DFT results

[rVV10] C3H3N7S3 [No. 2], under 3 GPa pressure (remark: doubtful: the cell isn't fully relaxed): hole mass (harmonic mean over directions) = 2.174 m_e
[PET-OMAD-S+D3(BJ) (machine-learned potential)] cinnabar-type HgSe: volume = 23.7 Å³ per atom [experiment: HgSe (F-43m): volume = 28.15 Å³/atom (diffraction)]
[LAK] KSrGeO3F [No. 187]: volume = 19.3 Å³ per atom
[r2SCAN] Ag9InSn2 [No. 187], under biaxial strain of -1.5% in the (0001) plane (remark: doubtful): energy relative to the unstrained cell = 4.521 meV/atom
[PET-OMat-S (machine-learned potential)] Sr4Pt3P [No. 25] (remark: without LO-TO splitting): top optical phonon = 296 cm⁻¹
[HSE06] TaRh [No. 11] (remark: without LO-TO splitting): top optical phonon = 213 cm⁻¹
[r2SCAN] MgGeZnSe3 [No. 156], under 0.5 GPa pressure: volume = 20.5 Å³ per atom
[PBEsol] In2AlAs3 [No. 164]: shear modulus (Hill average) = 27.44 GPa, Young's modulus (Hill average) = 73.55 GPa, Poisson's ratio (Hill average) = 0.340, longitudinal speed of sound in a polycrystal = 4.235 km/s, transverse speed of sound in a polycrystal = 2.084 km/s, elastic Debye temperature = 252.2 K
[PBEsol] Al3NiRu [No. 156] (remark: without LO-TO splitting): top optical phonon = 388 cm⁻¹
[rVV10] n-butane (C4H10), under biaxial strain of -3.6% in the (001) plane (remark: doubtful: two programs disagree under rVV10): volume = 6.9 Å³ per atom
[PBEsol] BeAg2F4 [No. 121]: volume = 13.7 Å³ per atom
[SevenNet-0 (machine-learned potential)] CaLaN [No. 129] (remark: doubtful: it relaxed to a cell whose proportions differ from the given one's by over 8%): lowest optical phonon at the zone centre (negative if imaginary) = 46.68 cm⁻¹
[r2SCAN] MnPt6Ni [No. 123]: density of states within about 0.2 eV of the Fermi level = 0.913 states/eV per atom, spin polarisation near the Fermi level = -6.79 %, largest spin moment on one atom = 4.118 μB
[vdW-DF2] RbCrS2O8 [P-3] (remark: doubtful): mean electron mass = 6.51 electron masses
[DD-r2SCANH] CsCrS2O8 [No. 147]: calculated band gap = 7.33 eV
[PBEsol] double perovskite Ba2ZnWO6 (remark: doubtful): hole mass (harmonic mean over directions) = 0.820 m_e
[PBEsol] Sc4BiS3 [No. 139], uniaxial strain ε = +1% along [110]: volume = 19.6 Å³ per atom
[HSE06] Bi2WO6 [No. 41], under biaxial strain of -2% in the (100) plane: lattice constant a = 5.541 Å, lattice constant b = 16.36 Å, lattice constant c = 5.433 Å, density = 9.413 g/cm³, mean distance to the nearest neighbour = 1.969 Å, shortest distance from O to its first shell of neighbours = 1.784 Å [experiment: Bi2WO6 (Aea2): a = 5.461 Å (nanostructure, powder XRD, on the paper's own axes); unstrained Bi2WO6 (Pca21): density = 9.5 g/cm³]
[LDA] Ca2NiAu3Ga4 [No. 115]: density of states within about 0.2 eV of the Fermi level = 0.463 states/eV per atom
[PET-OMat-S (machine-learned potential)] LuFeGa5 [No. 123] (remark: without LO-TO splitting): top optical phonon = 271 cm⁻¹
[PBEsol] Na2SnCl4I2 [No. 139] (remark: without LO-TO splitting): top optical phonon = 307 cm⁻¹
[r2SCAN] Mn2CuCd [No. 216]: net moment = 0.03 μB per atom
[PBEsol] Heusler NbCo2Al [Fm-3m], at 8 GPa: lattice constant a = 5.821 Å, density = 8.005 g/cm³, mean distance to the nearest neighbour = 2.521 Å, shortest distance from Co to its first shell of neighbours = 2.521 Å, longest distance from Co to its first shell of neighbours = 2.521 Å, change in volume = -3.476 % [experiment: NbCo2Al (L2_1 (Heusler), Fm-3m) at ambient pressure: a = 5.946 Å]
[LDA] PbSnSSe [No. 25]: hole mass (harmonic mean over directions) = 0.139 m_e